{"compound": "(010) orthorhombic HgZn₂O₃ surface", "space_group": "Fdd2, no. 43", "system": "slab thickness = 5.1 Å", "method": "r²SCAN+SOC", "remark": "doubtful: it includes the strain energy of another functional's geometry", "surface energy σ [J/m^2]": 0.63}
{"compound": "Rb2KTa3O9", "space_group": "P3m1", "method": "r2SCAN", "formation energy from the elements [eV per atom]": -2.86}
{"compound": "hexagonal perovskite Ba₅Ta₄O₁₅", "system": "Sc(Ba) (site 1 of 3), substituted fraction x = 1/5", "method": "r²SCAN-L", "remark": "doubtful: it includes the strain energy of another functional's geometry", "substitution energy [eV]": 2.28}
{"compound": "(010) monoclinic Sr₂GaSbP surface", "space_group": "P2₁/m, no. 11", "system": "slab thickness = 8.8 Å", "method": "r²SCAN-L", "remark": "doubtful: it includes the strain energy of another functional's geometry", "surface energy σ [J/m^2]": 0.50}
{"compound": "tetragonal SmCoIn₅", "space_group": "P4/mmm, no. 123", "system": "neutral V(In) (12-fold site), supercell size: 28 atoms", "method": "BEEF-vdW", "remark": "not the ground state", "electronic DOS in a window of about ±0.4 eV centered on the Fermi energy [states/eV per atom]": 1.298, "spin polarization around the Fermi energy [%]": 58.52, "M_tot per cell [μB]": 23.17, "maximum local spin moment [μB]": 5.483}
{"compound": "V3Ni5", "space_group": "Pbam", "system": "neutral V-on-Ni antisite (site 3 of 3), 32-atom cell, Ni-rich", "method": "PET-OMat-S (machine-learned potential)", "ΔE_f [eV]": 1.07}
{"compound": "tetragonal La₂NiCdSb₄", "space_group": "P-4m2, no. 115", "system": "neutral Ni(Cd), supercell size: 32 atoms", "method": "PBEsol", "electronic DOS in a window of about ±0.4 eV centered on the Fermi energy [states/eV per atom]": 0.559}
{"compound": "orthorhombic TaRh", "space_group": "Pmma, no. 51", "method": "PBEsol", "electronic DOS in a window of about ±0.4 eV centered on the Fermi energy [states/eV per atom]": 0.816}
{"compound": "RbScTe2", "space_group": "P63/mmc", "method": "HISS+SOC", "calculated minimum direct band gap [eV]": 2.344}
{"compound": "rhombohedral Ba₂Pd₆GeAs", "space_group": "R-3m, no. 166", "method": "PBEsol", "unit-cell parameter a [Å]": 6.654, "c [Å]": 16.56}
{"compound": "tetragonal Bi₆O₈ICl", "space_group": "I4/mmm, no. 139", "method": "HSE06", "crystallographic density D_x [g/cm^3]": 8.638, "mean NN distance [Å]": 2.420, "unit-cell parameter a [Å]": 5.580, "c [Å]": 19.07, "average distance between I and its 20 nearest neighbours [Å]": 3.746, "average distance between Cl and its 20 nearest neighbours [Å]": 3.731}
{"compound": "cubic Mg₃Gd", "space_group": "Fm-3m, no. 225", "system": "Y(Gd), substituted fraction x = 1/8", "method": "r2SCAN", "remark": "not the ground state", "electronic DOS in a window of about ±0.4 eV centered on the Fermi energy [states/eV per atom]": 0.432, "spin polarization around the Fermi energy [%]": 5.88, "M_tot per cell [μB]": 52.03, "maximum local spin moment [μB]": 7.359}
{"compound": "Hf2Zr4Si3", "space_group": "Amm2", "method": "HSE06", "electronic DOS in a window of about ±0.4 eV centered on the Fermi energy [states/eV per atom]": 0.428, "Voigt–Reuss–Hill shear modulus [GPa]": 90.36, "modulus of elasticity (Hill average) [GPa]": 223.1, "maximum zone-centre phonon frequency ω_max of the modelled cell [1/cm]": 421.9, "Hf₂Si–Zr₂Si mixing energy (P-62m endmembers as reference) [meV/atom]": -24.96, "ν_VRH": 0.234}
{"compound": "tetragonal Zr₂FeIn", "space_group": "P4/mmm, no. 123", "method": "MACE-MPA-0 (machine-learned potential)", "compression modulus [GPa]": 104}
{"compound": "hexagonal Ti₂SiN", "space_group": "P6₃/mmc, no. 194", "system": "Sn(Si), substituted fraction x = 1/8", "method": "r2SCAN", "unit-cell parameter a [Å]": 2.990, "c [Å]": 12.89, "mean dopant-site bond length (CN = 12) [Å]": 2.870, "volumetric strain based on volume per atom [%]": 2.143}
{"compound": "W3Si5C8", "space_group": "Pm", "system": "P substituting for C (site 7 of 8), 1 in 16", "method": "BEEF-vdW", "electronic DOS in a window of about ±0.4 eV centered on the Fermi energy [states/eV per atom]": 0.347}
{"compound": "monoclinic Lu₅Ir₂", "space_group": "C2/c, no. 15", "method": "r2SCAN", "formation energy from the elements [eV per atom]": -0.77}
{"compound": "(110) tetragonal ordered PbSe₀.₅Te₀.₅ surface", "space_group": "P4/nmm, no. 129", "system": "slab thickness = 9.4 Å", "method": "HSE06", "EA [eV]": 3.57}
{"compound": "tetragonal AgGa₆Sn", "space_group": "P4/mmm, no. 123", "method": "vdW-DF-cx", "electronic DOS in a window of about ±0.4 eV centered on the Fermi energy [states/eV per atom]": 0.365}
{"compound": "orthorhombic Al₆As₅Sb", "space_group": "Pmm2, no. 25", "system": "Si(Al) (site 1 of 4), substituted fraction x = 1/12", "method": "r2SCAN", "calculated largest energy gap near the Fermi level [eV]": 1.029, "calculated HOMO-LUMO energy gap ΔE_HL [eV]": 0.000}
{"compound": "TiSe", "system": "(11-20)-oriented film, ~8 Å thick, outermost Se replaced by S", "method": "HISS", "calculated band gap [eV]": 0.00}
{"compound": "monoclinic ordered RuAs₁.₅P₀.₅", "space_group": "Pm, no. 6", "system": "Re(Ru) (next to 5 As and 1 P), substituted fraction x = 1/8", "method": "r2SCAN", "unit-cell parameter a [Å]": 5.375, "lattice parameter b [Å]": 2.971, "c [Å]": 6.159, "mean dopant-site bond length (CN = 6) [Å]": 2.474, "volumetric strain based on volume per atom [%]": 0.668}
{"compound": "hexagonal HfPdGe", "space_group": "P6₃mc, no. 186", "system": "As(Ge), substituted fraction x = 1/12", "method": "BEEF-vdW", "electronic DOS in a window of about ±0.4 eV centered on the Fermi energy [states/eV per atom]": 0.306}
{"compound": "(010) orthorhombic HfGeO₄ surface", "space_group": "P2₁2₁2, no. 18", "system": "slab thickness = 10.0 Å", "method": "LDA", "E_vac − E_VBM [eV]": 6.77}
{"compound": "trigonal KNaPH", "space_group": "P3m1, no. 156", "method": "MACE-MPA-0 (machine-learned potential)", "compression modulus [GPa]": 20}
{"compound": "cubic Ba₂FeWO₆", "space_group": "Fm-3m, no. 225", "system": "Au(Fe), substituted fraction x = 1/4", "method": "WC", "electronic DOS in a window of about ±0.4 eV centered on the Fermi energy [states/eV per atom]": 0.280, "M_tot per cell [μB]": 12.63, "maximum local spin moment [μB]": 3.765}
{"compound": "tetragonal TaPd₁₂Sn₃", "space_group": "P4/mmm, no. 123", "system": "Ga(Sn) (site 2 of 2), substituted fraction x = 1/6", "method": "r²SCAN+SOC", "remark": "doubtful: it includes the strain energy of another functional's geometry", "substitution energy [eV]": -0.16}
{"compound": "(110) tetragonal Nb₄Mo surface", "space_group": "I4/m, no. 87", "system": "slab thickness = 15.4 Å", "method": "HSE12", "electronic DOS in a window of about ±0.2 eV centered on the Fermi energy [states/eV per atom]": 0.775}
{"compound": "rutile SnO₂", "space_group": "P4₂/mnm, no. 136", "system": "As(O), 3.12% As doping", "method": "HSE06", "calculated largest energy gap near the Fermi level [eV]": 1.074, "calculated HOMO-LUMO energy gap ΔE_HL [eV]": 1.074, "M_tot per cell [μB]": 1, "maximum local spin moment [μB]": 0.482, "measured": "undoped SnO2 (rutile, P42/mnm): band gap = 3.7 eV (0 K)"}
{"compound": "monoclinic B₄P₂AsSb", "space_group": "Cm, no. 8", "system": "Ge(As), substituted fraction x = 1/4", "method": "r2SCAN", "calculated largest energy gap near the Fermi level [eV]": 0.728, "calculated HOMO-LUMO energy gap ΔE_HL [eV]": 0.000}
{"compound": "Sb2SeTe2", "space_group": "C2/m", "system": "sheet, 1 layer", "method": "HSE06+D3", "calculated band gap [eV]": 1.02, "measured": "bulk Sb2SeTe2 (R-3m): band gap = 0.34 eV (296 K, optical transmission)"}
{"compound": "cubic IrCo₇", "space_group": "Fm-3m, no. 225", "system": "neutral V(Co) (next to 10 Co and 2 Ir), 32-atom supercell, Ir-rich conditions", "method": "PBEsol", "ΔE_f [eV]": 2.09}